{"compound": "InGaPSb", "space_group": "R3m, no. 160", "method": "r2SCAN", "V/N [Å3/atom]": 27.2}
{"compound": "ilmenite TiFeO3", "space_group": "R-3, no. 148", "method": "PBEsol", "V/N [Å3/atom]": 10.1, "experiment": "volume = 10.53 Å³/atom (diffraction)"}
{"compound": "AgIn2Sn", "space_group": "Cmmm, no. 65", "method": "PET-OMat-S (machine-learned potential)", "remark": "doubtful: it relaxed to a cell whose proportions differ from the given one's by over 8%", "V/N [Å3/atom]": 25.1}
{"compound": "CdI2-type SnSe2", "system": "at 6 GPa", "method": "PET-OMat-S+D3(BJ) (machine-learned potential)", "V/N [Å3/atom]": 22.4, "experiment": "SnSe2 (P-3m1) at ambient pressure: volume = 25.74 Å³/atom (diffraction)"}
{"compound": "W2NbCN2", "space_group": "Cm, no. 8", "system": "Cm order with 67% unlike pairs", "method": "r2SCAN", "V/N [Å3/atom]": 11.2}
{"compound": "BaCoF4", "space_group": "Cmc21, no. 36", "method": "PBEsol", "V/N [Å3/atom]": 14.6, "experiment": "volume = 15.11 Å³/atom (296 K, diffraction)"}
{"compound": "TlTaS3", "space_group": "Pnma, no. 62", "system": "+0.75% uniaxial strain along [100]", "method": "r2SCAN", "V/N [Å3/atom]": 23.8, "experiment": "unstrained TlTaS3 (Pnma): volume = 22.97 Å³/atom (diffraction)"}
{"compound": "In2Al3NAs4", "space_group": "Cm, no. 8", "method": "MACE-MPA-0 (machine-learned potential)", "V/N [Å3/atom]": 22.6}
{"compound": "CuRu3", "space_group": "R-3m", "method": "PBE", "V/N [Å3/atom]": 13.7}
{"compound": "Si2GeN4", "space_group": "P21/m, no. 11", "method": "PBEsol", "V/N [Å3/atom]": 11.1}
{"compound": "Pt2PdNiSi4", "space_group": "Pm, no. 6", "system": "at 16 GPa", "method": "PBE", "V/N [Å3/atom]": 13.4}
{"compound": "A15 Mo3Ga", "space_group": "Pm-3n, no. 223", "system": "+0.75% biaxial strain in the (001) plane", "method": "PBE", "V/N [Å3/atom]": 15.4, "experiment": "unstrained Mo3Ga (Pm-3n): volume = 15.05 Å³/atom (45 K, diffraction)"}
{"compound": "HfSiC2", "space_group": "R3m, no. 160", "method": "LDA", "V/N [Å3/atom]": 12.7}
{"compound": "beta-Si3N4", "space_group": "P63/m", "system": "at 9 GPa", "method": "CHGNet 0.3.0 (machine-learned potential)", "V/N [Å3/atom]": 10.2, "experiment": "Si3N4 (P63/m) at ambient pressure: volume = 10.39 Å³/atom (200 K, diffraction)"}
{"compound": "Si5C3", "space_group": "Cm", "system": "-1.6% biaxial strain in the (001) plane", "method": "Tersoff (force field)", "V/N [Å3/atom]": 12.2}
{"compound": "BaCaSi4", "space_group": "P2/m", "system": "+1% uniaxial strain along [010]", "method": "PET-OMAD-S (machine-learned potential)", "V/N [Å3/atom]": 22.8}
{"compound": "fluorite CdF2", "system": "at 4 GPa", "method": "r2SCAN", "V/N [Å3/atom]": 12.7, "experiment": "CdF2 (Fm-3m) at ambient pressure: volume = 13.03 Å³/atom (diffraction)"}
{"compound": "GeSi4C5", "space_group": "Cm, no. 8", "system": "+1.5% uniaxial strain along [010]", "method": "PBE", "V/N [Å3/atom]": 10.9}
{"compound": "delta′-Ti2N", "space_group": "I41/amd, no. 141", "method": "LDA", "V/N [Å3/atom]": 12.1, "experiment": "volume = 12.58 Å³/atom (diffraction)"}
{"compound": "NbSn2S6", "space_group": "P-3m1, no. 164", "method": "PBE+D3(BJ)", "V/N [Å3/atom]": 21.0}
{"compound": "ZnIn2S4", "space_group": "I-4", "method": "r2SCAN", "V/N [Å3/atom]": 24.2, "experiment": "ZnIn2S4 (R3m): volume = 22.65 Å³/atom (diffraction)"}
{"compound": "MnB2", "space_group": "P6/mmm, no. 191", "system": "at 15 GPa", "method": "PET-OMat-S (machine-learned potential)", "V/N [Å3/atom]": 7.0, "experiment": "MnB2 (P6/mmm) at ambient pressure: volume = 7.92 Å³/atom (diffraction)"}
{"compound": "TaWGe2", "space_group": "P4/mmm, no. 123", "method": "PBE", "V/N [Å3/atom]": 17.7}
{"compound": "Ta2ZnPb", "space_group": "Pmmm, no. 47", "method": "PET-OMat-S (machine-learned potential)", "V/N [Å3/atom]": 19.0}